Calculated properties

Crystal & Symmetry & System & Method & Remark & Result & lab value \\
\hline
Hf$_3$ZrC$_2$N$_2$ & I4/mmm, #139 & $\mathrm{S_{N}}$, 1 in 8 & r2SCAN & doubtful: two programs disagree under PBEsol & energy of substitution 2.30 eV & - \\
Al$_4$Se$_3$S & P3m1, #156 & $\mathrm{Cl_{S}}$, 1 in 4 & HSE03 & doubtful & total spin moment m$_s$ of the cell 0.500 μ_B; largest local spin magnetic moment μ$_{spin}$ 0.022 μ_B & - \\
Tl$_3$InS$_4$ & I422, #97 & - & PET-OMat-S (machine-learned potential) & doubtful: the cell and its end members may not have kept one structure & E$_{mix}$ (ref. TlS and InS, both I4/mcm) 98.33 meV atom⁻¹ & - \\
CdI2-type magnesium chloride & - & $\mathrm{v_{Mg}}^{×}$, under +1% of biaxial strain in the (0001) plane, 72-atom cell & rVV10 & - & mean radial shift ⟨Δr⟩ of the defect's first neighbours (negative if inward) -0.001 Å; largest displacement of a host atom 0.053 Å & - \\
Al$_3$Ga$_3$As$_4$Sb$_2$ & Cm, #8 & - & AM05 & - & mean atomic volume 25.1 Å3/atom & - \\
(11$\bar{2}$0) PdNiAl$_3$ surface & P3m1, #156 & 4.1 Å film & EAM (force field) & - & surface formation energy 1.08 J/m2 & - \\
Sn$_4$SeS$_3$ & Pm$\bar{3}$m, #221 & - & PET-MAD-S 1.6 (machine-learned potential) & - & mean atomic volume 25.4 Å3/atom & - \\
SbInSeTe$_2$ & R3m, #160 & freestanding sheet, 3 layers & MACE-MPA-0+D3(BJ) (machine-learned potential) & - & cleavage energy E$_{cl}$ 0.47 J/m2 & - \\
IrO2 & P42/mnm & (100) surface, 11.2 Å film & PBE & doubtful: it includes the strain energy of another functional's geometry & surface formation energy 1.98 J/m2 & - \\
SnGeSiN$_4$ & Cc, #9 & $\mathrm{Ga_{Sn}}$, 1 in 4 & TPSS & doubtful: it includes the strain energy of another functional's geometry & energy of substitution -0.48 eV & - \\
Mn$_3$Co$_3$AsP$_2$ & P$\bar{6}$2m, #189 & - & MACE-MPA-0 (machine-learned potential) & - & bulk modulus B 130 GPa & - \\
(010) Ni$_2$GeSi surface & P2$_1$/m, #11 & 3.4 Å film & WC & - & work function Φ 4.52 eV & - \\
α-SnSe & Pnma & sheet, 2 layers & LDA & - & E$_{vac}$ − E$_{VBM}$ 4.56 eV & SnSe (orthorhombic (GeS-type, Pnma)): ionisation energy = 4.92 eV ((100) face, XPS secondary cut-off) \\
MnTiAsSb & P3m1, #156 & - & MACE-MPA-0 (machine-learned potential) & - & mean atomic volume 18.9 Å3/atom & - \\
SnGe2Te3 & Cm & (010) surface, 8.5 Å film & PBEsol & - & E$_{vac}$ − E$_{VBM}$ 4.54 eV & - \\
HfSnSe$_4$ & C2/m, #12 & freestanding sheet, 1 layer & vdW-DF-C09 & - & electron affinity χ 5.29 eV & - \\
InScS$_3$ & P6$_3$/mmc, #194 & - & PBE & - & formation energy from the elements -1.12 eV atom⁻¹ & - \\
wurtzite zinc selenide & - & $\mathrm{Sb_{Se}}$, under +2% of biaxial strain in the (0001) plane, 1 in 18 & PBE & - & energy of substitution 2.40 eV & - \\
Zr$_3$CN & R3c, #161 & $\mathrm{C_{N}}^{×}$, 30-atom cell, from the pure elements & PBE & - & ΔE$_f$ 1.86 eV & - \\
InGaS2 & R3m & sheet, 2 layers & LDA & doubtful & electron affinity χ 4.27 eV & - \\
W2MoSi6 & C222 & - & MACE-MPA-0+D3(BJ) (machine-learned potential) & - & lowest optical-branch frequency at the BZ center (negative for an imaginary mode) 134.7 cm⁻¹ & - \\
Au & - & (111) film, about 12 Å thick, with Fe for the outermost Au & LDA & - & average nearest-neighbor distance 2.665 Å; geometric thickness (center to center of the outermost atoms) 8.778 Å; substituent–host NN distance in the slab 2.615 Å & - \\
Hg & P6/mmm & Mg substituting for Hg (11-fold site), 1 in 27 & PET-OMat-S (machine-learned potential) & - & energy of substitution -0.10 eV & - \\
(100) ZrPtGe$_2$ surface & Pmn2$_1$, #31 & 8.1 Å film & PBEsol & - & calculated E$_g$ 0.00 eV & - \\
Pt$_4$Ni$_2$CuAgAl$_8$ & Imm2, #44 & - & r2SCAN & - & electronic density of states near the Fermi level (within about 0.4 eV) 0.271 states/eV per atom; E$_{mix}$ (ref. Pt$_2$NiCuAl$_4$ and Pt$_2$NiAgAl$_4$, both Amm2) 7.220 meV atom⁻¹ & - \\
InGa$_3$Sb$_3$As & Amm2, #38 & - & PBE & - & mean atomic volume 29.8 Å3/atom & - \\
alpha-nickel(II) sulfide & P6$_3$/mmc, #194 & $\mathrm{Cu_{Ni}}$, 5.56% Cu & PBEsol & - & length of lattice vector a 3.417 Å; length of lattice vector c 5.079 Å; mean distance between the dopant and its 8 nearest neighbours 2.424 Å; volume change per atom 0.690 % & - \\
(010) Ga$_2$AlN$_3$ surface & Imm2, #44 & 4.8 Å film & PBE & - & electron affinity χ 4.12 eV & - \\
Y$_2$TaNbO$_8$ & C2, #5 & $\mathrm{O_{i}}^{×}$, 24-atom cell, from the pure elements & PBEsol & doubtful: it includes the strain energy of another functional's geometry & ΔE$_f$ 1.24 eV & - \\
Zr2SSe3 & Cm & neutral Zr vacancy (next to 2 S and 4 Se), 36-atom cell & GFN1-xTB (tight binding) & doubtful: it relaxed to a cell whose proportions differ from the given one's by over 8% & calculated largest gap near E$_F$ 0.254 eV; calculated E$_{LUMO}$ − E$_{HOMO}$ 0.000 eV & - \\
(110) InGa$_2$As$_3$ surface & Cmc2$_1$, #36 & 8.0 Å film & PBEsol & - & average nearest-neighbor distance 2.454 Å; slab thickness between the outermost nuclei 7.431 Å; smallest interatomic separation 2.390 Å & - \\
SnGeO$_4$ & Cmmm, #65 & $\mathrm{v_{O}}^{×}$ (next to 1 Ge and 2 Sn), 24-atom cell, from the pure elements & PBE+D3(BJ) & doubtful: it includes the strain energy of another functional's geometry & ΔE$_f$ 3.40 eV & - \\